First-principles data

compound & space group & case & theory & average volume per atom [Å³/atom] & lab value \\
\hline
Zr₆AgGa & Pm3̄ & - & DFT (PBEsol) & 20.2 & - \\
InAl₂NAs₂ & Imm2 & -1.5% biaxial strain in the (100) plane & DFT (PBEsol) & 19.2 & - \\
Mg5CdHfO8 & Immm & - & DFT (r2SCAN) & 11.1 & - \\
MoTi₃C₄ & I4/mmm & - & DFT (PBEsol) & 9.9 & - \\
CTe₂ & Pa3̄ & at 6 GPa & PBEsol+D3(BJ) & 22.2 & - \\
CsIrTe₂ & P6₃/mmc & - & DFT (r2SCAN) & 30.9 & - \\
V₂NiSi₂ & Immm & - & DFT (PBEsol) & 12.4 & - \\
GeSiC & P3m1 & at 6 GPa & PET-OMat-S (machine-learned potential) & 13.5 & - \\
InAl₄P₃As₂ & R3m & - & DFT (PBEsol) & 22.3 & - \\
FrRbTiCl₆ & F4̄3m & - & r²SCAN+D3(BJ)-ATM & 29.2 & - \\
P₂SSe₂ & R3̄m & - & DFT (LDA) & 19.2 & - \\
Na₂CsNbO₄ & I4̄2m & -3% biaxial strain in the (001) plane & HISS & 17.5 & - \\
BaPbF₆ & R3̄m & - & DFT (PBEsol) & 15.7 & volume 15.08 Å³/atom (diffraction) \\
L12 CrPt₃ & - & -1.5% biaxial strain in the (001) plane & LAK & 15.2 & unstrained CrPt3 (Pm-3m): volume 14.52 Å³/atom (diffraction) \\
Ba₃TiSn₂O₉ & P3̄m1 & - & DFT (r2SCAN) & 13.6 & - \\
Pt₂AuCu & P4mm & - & r²SCAN+rVV10 & 14.8 & - \\